DFT results

DFT (PBEsol) run on rhombohedral MnSe (R-3m), +0.75% biaxial strain in the (0001) plane finished: average volume per atom = 18.7 A^3/atom [measured: unstrained MnSe (P63mc): volume = 24.70 Å³/atom (diffraction)]
SCAN run on NaCuHgTe2 (P-4m2) finished: average volume per atom = 27.9 A^3/atom
DFT (PBEsol) run on thiospinel ZnCo2S4 finished: average volume per atom = 15.2 A^3/atom
DFT (PBEsol) run on hexagonal AlNb2 (P63/mmc) finished: average volume per atom = 16.8 A^3/atom